Calculated properties

Al3GaSb2Bi2 in Fmm2, -3% uniaxial strain along [010] / PET-OMat-S (machine-learned potential) / volume 31.3 Å3/atom
LaAg2In2 in #69 / PBEsol / volume 23.9 Å3/atom
Ca2LaNbO6 in #146, +1% biaxial strain in the (0001) plane / PBEsol / volume 14.3 Å3/atom
CaMgAsH in #129 / r²SCAN / volume 18.4 Å3/atom
CdZn3Hg2S5Se in #8, +2.4% biaxial strain in the (001) plane / PET-MAD-S 1.6+D3(BJ) (machine-learned potential) / volume 23.2 Å3/atom
HgTl2SnI4 in #12 / BLYP (remark: doubtful: it relaxed to a cell whose proportions differ from the given one's by over 8%) / volume 50.6 Å3/atom
Sc3AsS2Se4 in #8 / MACE-MPA-0+D3(BJ) (machine-learned potential) / volume 21.6 Å3/atom
NaBeSb in #187 / LDA / volume 22.4 Å3/atom [experimental value: NaBeSb (P63/mmc): volume 23.10 Å³/atom (diffraction)]
metallic rhodium in #194, +2% biaxial strain in the (0001) plane / MEAM (force field) / volume 14.1 Å3/atom [experimental value: unstrained Rh (Fm-3m): volume 13.75 Å³/atom (diffraction)]
CsRb2Na3As2 in R-3m / PBEsol+D3(BJ) / volume 33.9 Å3/atom
L21 Co2MnSb / CHGNet 0.3.0 (machine-learned potential) / volume 13.6 Å3/atom
Li2HgBr2I2 in P1 / PET-OMat-S (machine-learned potential) / volume 34.9 Å3/atom
HfNb2Rh6Zn3 in #71 / PBEsol / volume 14.6 Å3/atom
LaScTe in #129 / r²SCAN / volume 28.1 Å3/atom
TiNbCN in P4mm / HSE06 / volume 10.3 Å3/atom
Ca3SSe2 in Immm / SCAN+rVV10 / volume 25.0 Å3/atom